Calculated properties

[PBEsol+SOC] ZrTiV2O8 [P1]: net magnetic moment μ = 0.2 Bohr magnetons per atom
[HISS] trigonal MoHgInF₆ [P312]: net magnetic moment μ = 0.1 Bohr magnetons per atom
[GGA-PBEsol] hcp Co [P63/mmc], +1.5% shear strain between [1-100] and [0001]: net magnetic moment μ = 1.6 Bohr magnetons per atom [experiment: unstrained Co (P63/mmc): saturation moment per atom = 1.71 μB (298 K)]
[r²SCAN] Mn3WB8 [Fmmm]: net magnetic moment μ = 0.8 Bohr magnetons per atom
[PBEsol+U+SOC] NiAl2S4 [C2/m]: net magnetic moment μ = 0.0 Bohr magnetons per atom
[WC] rhombohedral PdNiF₆ [R-3], [0001], [11-20] shear strain component = +2.25%: net magnetic moment μ = 0.2 Bohr magnetons per atom [experiment: unstrained PdNiF6 (LiSbF6 type, R-3): saturation moment per atom = 0.177 μB (4.2 K, magnetization vs 1/H)]
[DFT-LDA] Mn2CoGe [F-43m], -1% biaxial strain in the (001) plane: net magnetic moment μ = 0.7 Bohr magnetons per atom [experiment: unstrained Mn2CoGe (F-43m): saturation moment per atom = 0.7475 μB (polycrystal, 5 K, SQUID)]
[HSE] cubic MnCo [Pm-3m]: net magnetic moment μ = 2.9 Bohr magnetons per atom
[r²SCAN] wolframite-type NiMoO4 [P2/c], -3% biaxial strain in the (001) plane (remark: not the ground state): net magnetic moment μ = 0.3 Bohr magnetons per atom
[r²SCAN+SOC] tetragonal SrRuO₃ (SRO) [I4/mcm], under uniaxial strain of +1% in the [001] direction: net magnetic moment μ = 0.4 Bohr magnetons per atom [experiment: unstrained SrRuO3 (orthorhombic): saturation moment per atom = 0.28 μB (low temperature)]
[PBEsol+SOC] Mn2CoGa [F-43m], +3.6% biaxial strain in the (001) plane: net magnetic moment μ = 1.8 Bohr magnetons per atom [experiment: unstrained Mn2CoGa (F-43m): saturation moment per atom = 0.5125 μB (polycrystal, 5 K, SQUID VSM magnetisation)]
[GGA-PBEsol] hexagonal Mo₃Rh₂Co [P-6m2], 4 GPa: net magnetic moment μ = 0.1 Bohr magnetons per atom
[GGA-PBEsol] K2NiF4-type rubidium tetrafluoromanganate(II): net magnetic moment μ = 0.0 Bohr magnetons per atom
[HSE] L10 iron platinum [P4/mmm], under uniaxial strain of +3% in the [100] direction: net magnetic moment μ = 1.9 Bohr magnetons per atom [experiment: unstrained FePt (P4/mmm): net moment = 1.7 μB/atom]
[HSE] tetragonal CdCoS₂ [P-4m2] (remark: not the ground state): net magnetic moment μ = 0.8 Bohr magnetons per atom
[GGA-PBEsol] rhombohedral Ba₂OsBiO₆ [R-3] (remark: not the ground state): net magnetic moment μ = 0.3 Bohr magnetons per atom
[rVV10] trigonal TaMoS₃Te [P3m1], (0001) plane strained biaxially by +2%, remaining dimensions unchanged (remark: doubtful: two programs disagree under rVV10): net magnetic moment μ = 0.1 Bohr magnetons per atom
[HSE12] tetragonal Sc₃CuIn₂ [P4/mmm]: net magnetic moment μ = 0.1 Bohr magnetons per atom
[HSE] Ca4Fe [Pm-3m], on the lattice of Ca4Pt: net magnetic moment μ = 0.5 Bohr magnetons per atom
[r²SCAN] FePbF6 [R-3]: net magnetic moment μ = 0.5 Bohr magnetons per atom
[r²SCAN+SOC] Co3PtN [Pm-3m], -2% biaxial strain in the (001) plane: net magnetic moment μ = 1.1 Bohr magnetons per atom
[r²SCAN+D3(BJ)] CuC2N2S2 [P-1] (remark: not the ground state): net magnetic moment μ = 0.1 Bohr magnetons per atom
[HSE] tetragonal Fe₄Pd₆ZnAg [I4/mmm] (remark: doubtful: the cell isn't fully relaxed): net magnetic moment μ = 1.3 Bohr magnetons per atom
[WC] TaCo2Ga [Fm-3m], -2.4% biaxial strain in the (001) plane: net magnetic moment μ = 0.4 Bohr magnetons per atom
[GGA-PBEsol] tetragonal Ce₂BiO₂ [I4/mmm]: net magnetic moment μ = 0.2 Bohr magnetons per atom
[HSE] 1T-vanadium diselenide: net magnetic moment μ = 0.3 Bohr magnetons per atom
[r²SCAN] orthorhombic PtPdCoNi [Imma]: net magnetic moment μ = 0.9 Bohr magnetons per atom
[LDA+U] Sr2Mn2OTe2F2 [I4/mmm], -1% uniaxial strain along [110]: net magnetic moment μ = 0.0 Bohr magnetons per atom
[HISS] monoclinic ordered GdCoSi₁.₅Ge₁.₅ [C2]: net magnetic moment μ = 1.4 Bohr magnetons per atom
[vdW-DF-C09] rhombohedral CaCrF₆ [R-3]: net magnetic moment μ = 0.2 Bohr magnetons per atom
[r²SCAN+SOC] Li3CeBi2 [P-3m1]: net magnetic moment μ = 0.2 Bohr magnetons per atom
[r²SCAN] tetragonal InMnP [P4/nmm], with the lattice vectors of MgMnP: net magnetic moment μ = 0.5 Bohr magnetons per atom